[MACE-MPA-0 (machine-learned potential)] ordered AlP₀.₅As₀.₅ (P4̄m2): volume = 21.9 Å³/atom
[r²SCAN+rVV10] ordered PbSe₀.₅Te₀.₅ (Pmn2₁) (remark: doubtful): hole mass (harmonic mean over directions) = 0.146 m_e
[PBE+U] MgMn₇Cr₄O₁₆ (C2): largest spin moment on one atom = 4.580 μB
[GGA-PBEsol] cubic ZrOS, +1.5% (001) biaxial strain: hole mass (harmonic mean over directions) = 0.644 m_e, energy relative to the unstrained cell = 4.175 meV/atom, mean in-plane stress, positive in tension = 3.050 GPa
[GGA-PBE] GaSb: shear modulus (Hill average) = 28.87 GPa, Young's modulus (Hill average) = 71.55 GPa, elastic constant C11 = 73.17 GPa, elastic constant C12 = 32.04 GPa, elastic constant C44 = 36.23 GPa, Poisson's ratio (Hill average) = 0.239; vs measured: shear modulus 34.2 GPa (isotropic average of measured elastic constants), Young's modulus 76 GPa (sphalerite), C11 88.5 GPa (cubic, 298 K), C12 40.23 GPa (cubic), C44 43.3 GPa (single crystal, 298 K, adiabatic), Poisson's ratio 0.3 (sphalerite)
[TPSS] Ga2AlAs3 (I-4m2), +3% uniaxial strain along [110]: volume = 23.6 Å³/atom
[MACE-MPA-0 (machine-learned potential)] CrMnS₂ (Imm2): bulk modulus = 44 GPa
[r²SCAN] HfVS₄ (P2₁/m): energy of formation = -1.28 eV/atom
[GGA-PBEsol] InBNP (P3m1), at 8 GPa: volume = 13.0 Å³/atom
[GGA-PBEsol] Zr₂CN (R3̄m), -1.5% (0001) biaxial strain: lattice constant a = 3.215 Å, lattice constant c = 16.16 Å, density = 7.183 g/cm³, mean distance to the nearest neighbour = 2.289 Å, shortest distance from C to its first shell of neighbours = 2.286 Å, longest distance from C to its first shell of neighbours = 2.286 Å
[GGA-PBE] L12 Ni3Fe (Pm-3m): net moment = 1.21 μB/atom; vs measured: saturation moment per atom 1.183 μB (magnetic induction)
[DFT-LDA] TiNbSi2 (Pmm2) (remark: doubtful: it includes the strain energy of another functional's geometry): energy of formation = -0.51 eV/atom
[PET-OMAD-S (machine-learned potential)] HfTaC₂ (R3̄m), +0.8% [11̄00] uniaxial strain: volume = 11.5 Å³/atom
[PET-OMat-S (machine-learned potential)] Cs₃Bi (Fm3̄m): energy of formation = -0.32 eV/atom
[GGA-PBEsol] AlB2-type NbB₂, +1% [0001] uniaxial strain: volume = 9.1 Å³/atom
[MACE-MPA-0 (machine-learned potential)] CdHgSTe (P3m1), +2.4% [0001] uniaxial strain: energy relative to the unstrained cell = 2.773 meV/atom, uniaxial stress, positive in tension = 1.180 GPa